When bulk CdSe (hexagonal, P63mc) is measured, the band gap is 1.74 eV. Within HSEsol, the (10-10) surface plane of wurtzite CdSe [P63mc, hexagonal] (7.4 Å thick layer) is found to have a calculated bandgap energy of 2.2 eV.
In experiments on BiTeI (P3m1), the optical gap is 0.39 eV (295 K, absorption). BiTeI [P63mc, hexagonal] was studied in PBE0@PBE, where its calculated bandgap energy equals 2.3 eV.
Within PBE0@PBE, WSO6 [R-3, rhombohedral] is found to have a calculated bandgap energy of 4.3 eV.
The (0001) surface plane of FeCo2 [P-3m1, trigonal] (18.5 Å thick layer) was studied in LDA, where its calculated bandgap energy equals 0.0 eV.
ordered GeS0.25Se0.25Te0.5 [Cm, monoclinic] was studied in HSE06@PBE, where its calculated bandgap energy equals 0.4 eV.
Within PBE, the (11-20) surface plane of CrP [P63/mmc, hexagonal] (7.6 Å thick layer) (remark: doubtful) is found to have a calculated bandgap energy of 0.0 eV.
Within PBE, NbW2Mo [Imm2, orthorhombic] is found to have a calculated bandgap energy of 0.0 eV.
The (0001) surface plane of MoPb2 [P6222, hexagonal] (5.0 Å thick layer) was studied in PBEsol, where its calculated bandgap energy equals 0.0 eV.
A sheet of ordered HfS0.5SeTe0.5 [Pm, monoclinic] (1L nanosheet) was studied in LDA (remark: doubtful: the gap is so narrow that the bands may be crossed or inverted), where its calculated bandgap energy equals 0.1 eV.
Within PBEsol, NdMn2Si2 [I4/mmm, tetragonal] is found to have a calculated bandgap energy of 0.0 eV.
Within PBE, the (10-10) surface of TaW2 [P-3m1] (15.8 Å film) is found to have a calculated bandgap energy of 0.0 eV.
PbCaTi2O6 [I-42m, tetragonal] was studied in PBE0, where its calculated bandgap energy equals 3.8 eV.
ordered CsBr0.5I0.5 [P4/mmm, tetragonal] was studied in PBEsol, where its calculated bandgap energy equals 3.8 eV.
The (001) surface plane of Ti2VC3 [Immm, orthorhombic] (4.5 Å thick layer) was studied in LDA, where its calculated bandgap energy equals 0.0 eV.
Within PBE, the (001) surface plane of BaLa2ZrO6 [P21/c, monoclinic] (9.0 Å thick layer) is found to have a calculated bandgap energy of 2.8 eV.
The (11-20) surface of Al2PSb [P3m1] (6.1 Å film) was studied in HSEsol, where its calculated bandgap energy equals 1.1 eV.
GaAl2P3 [Cc] was studied in HSE06@PBE, where its calculated bandgap energy equals 2.4 eV.
In experiments on Ga2O3 (monoclinic, C2/m), the band gap is 4.9 eV. Within GW (G0W0@PBE), Ga2O3 [R-3, rhombohedral] is found to have a calculated bandgap energy of 4.6 eV.
Within LAK, the (11-20) surface of CaGaGeH [P3m1] (10.4 Å film) is found to have a calculated bandgap energy of 0.7 eV.
Experiment gives bulk GeO2 (rutile, P42/mnm) a band gap of 4.68 eV (10 K, optical absorption). The (100) surface plane of rutile GeO2 (11.1 Å thick layer) was studied in HSE06@PBE, where its calculated bandgap energy equals 3.8 eV.
Measurements on bulk LiInSe2 (Pna21) find a band gap of 2.8 eV (295 K, optical absorption). Within PBEsol, the (010) surface plane of β-NaFeO2-type LiInSe2 (12.6 Å thick layer) is found to have a calculated bandgap energy of 1.8 eV.
Experiment gives InAs0.50Sb0.50 (alloy, zinc blende, F-43m) a band gap of 0.11 eV (film, 5 K, magneto-infrared transmission). Within LDA, In2AsSb [P-4m2] is found to have a calculated bandgap energy of 0.0 eV.
Within HSE06@PBE, the (010) surface plane of ordered Hf0.5Zr0.5O2 [Pc, monoclinic] (10.0 Å thick layer) is found to have a calculated bandgap energy of 5.3 eV.
When bulk RuSi (P213) is measured, the band gap is 0.31 eV (activated resistivity). The (001) surface of FeSi-type RuSi [P213] (16.6 Å film) was studied in HSE06, where its calculated bandgap energy equals 0.0 eV.